Computed values

the Pd-Au-Sn compound PdAuSn in F-43m, no. 216 was studied in revTPSS, where its mean atomic volume equals 20.5 Å³/atom.

Within vdW-DF-cx, cubic trisodium antimonide (under uniaxial strain of +1% in the [001] direction) is found to have a mean atomic volume of 26.9 Å³/atom. When unstrained Na3Sb (P63/mmc) is measured, the volume is 29.48 Å³/atom (diffraction).

ZrTi2SSe5 in P3m1, no. 156 was studied in r2SCAN+rVV10, where its mean atomic volume equals 22.8 Å³/atom.

Within HSE06 hybrid DFT, L12 NbRu3 (under uniaxial strain of +2% in the [001] direction) is found to have a mean atomic volume of 14.3 Å³/atom.

Within WC, ordered In0.25Ga0.25Al0.5P in Amm2, no. 38 is found to have a mean atomic volume of 21.6 Å³/atom.

Within HSE06 hybrid DFT, the beryllium copper tin telluride BeCu2SnTe4 in I-42m, no. 121 is found to have a mean atomic volume of 27.1 Å³/atom.

palladium(IV) oxide in P63mc, no. 186 (biaxial ε∥ = +0.5%, (0001) plane) was studied in PET-OMat-S+D3(BJ) (machine-learned potential), where its mean atomic volume equals 11.6 Å³/atom.

Ag2ScBO4 in I-4, no. 82 was studied in WC, where its mean atomic volume equals 12.0 Å³/atom.

MgLa3Y2 in P4/mmm was studied in r2SCAN meta-GGA (remark: doubtful: it relaxed to a cell whose proportions differ from the given one's by over 8%), where its mean atomic volume equals 34.4 Å³/atom.

Within SOGGA, the lutetium nickel silicide LuNi2Si2 in I4/mmm, no. 139 is found to have a mean atomic volume of 14.0 Å³/atom.

Within HSE06 hybrid DFT, nickel trialuminide in C2/m, no. 12 (remark: doubtful: it relaxed to a cell whose proportions differ from the given one's by over 8%) is found to have a mean atomic volume of 14.1 Å³/atom.

RhAsS in Pca21, no. 29 was studied in DFT (PBEsol), where its mean atomic volume equals 15.9 Å³/atom.

Within WC, lithium aluminum ditelluride in P3m1, no. 156 is found to have a mean atomic volume of 26.1 Å³/atom.

ordered Ga0.5Al0.5BSb2 in Pmm2, no. 25 (biaxial ε∥ = +1%, (001) plane) was studied in AM05, where its mean atomic volume equals 23.4 Å³/atom.

Within HSE06 hybrid DFT, MgCu5 in P6/mmm is found to have a mean atomic volume of 14.2 Å³/atom.

the Nb-Cu-Au-Zn compound Nb3CuAu2Zn6 in Cmmm, no. 65 was studied in CHGNet 0.3.0 (machine-learned potential), where its mean atomic volume equals 15.7 Å³/atom.

Within TM, the magnesium gallium silicide Mg2GaSi in Amm2, no. 38 (under uniaxial strain of -2.25% in the [100] direction) is found to have a mean atomic volume of 18.4 Å³/atom.

Within EAM (force field), Zr3Pt in Pm-3n is found to have a mean atomic volume of 21.6 Å³/atom.

Within r2SCAN meta-GGA, VSiSb in P4/nmm, no. 129 is found to have a mean atomic volume of 16.3 Å³/atom.

CdPbF6 in R-3 (+3% biaxial strain in the (0001) plane) was studied in HSE06 hybrid DFT (remark: doubtful: it relaxed to a cell whose proportions differ from the given one's by over 8%), where its mean atomic volume equals 18.5 Å³/atom.

Within MACE-MPA-0 (machine-learned potential), ordered Sr2.5Ca0.5SnO in I4/mmm, no. 139 is found to have a mean atomic volume of 26.7 Å³/atom.

NbS2F2 in P-1, no. 2 (at p = 2 GPa) was studied in rVV10, where its mean atomic volume equals 16.1 Å³/atom.

Within r2SCAN meta-GGA, CsKLi2ZrSe4 in P2, no. 3 is found to have a mean atomic volume of 31.0 Å³/atom.

Within DFT (PBEsol), YAlO2S in P4mm, no. 99 is found to have a mean atomic volume of 14.4 Å³/atom.

ordered Sn0.4Si0.2Ge0.4 in R3m, no. 160 was studied in HSE06 hybrid DFT, where its mean atomic volume equals 27.0 Å³/atom.

Within HSE06 hybrid DFT, zinc molybdenum oxide in I41/a, no. 88 (at p = 8 GPa) is found to have a mean atomic volume of 10.4 Å³/atom. When ZnMoO4 (P-1) at ambient pressure is measured, the volume is 14.27 Å³/atom (diffraction).

the magnesium platinum arsenide MgPtAs in F-43m, no. 216 was studied in SCAN, where its mean atomic volume equals 18.0 Å³/atom.

the magnesium platinum silicide Mg2PtSi in P63/mmc, no. 194 was studied in HSE06 hybrid DFT, where its mean atomic volume equals 16.8 Å³/atom. Experimentally, it has a volume of 16.73 Å³/atom (diffraction).

the indium bismuth antimonide In2BiSb in P-4m2, no. 115 was studied in DFT (PBEsol), where its mean atomic volume equals 36.2 Å³/atom.

Within r2SCAN meta-GGA, BT2 in Pmmn, no. 59 is found to have a mean atomic volume of 15.1 Å³/atom. Experiment gives BaTi2O5 (C2) a volume of 12.70 Å³/atom (293 K, diffraction).

Within HSE06 hybrid DFT, Ga2Al2P3Sb in C2 (at 6 GPa) is found to have a mean atomic volume of 20.9 Å³/atom.

In5Sn in Cmmm was studied in DFT (PBEsol), where its mean atomic volume equals 25.7 Å³/atom.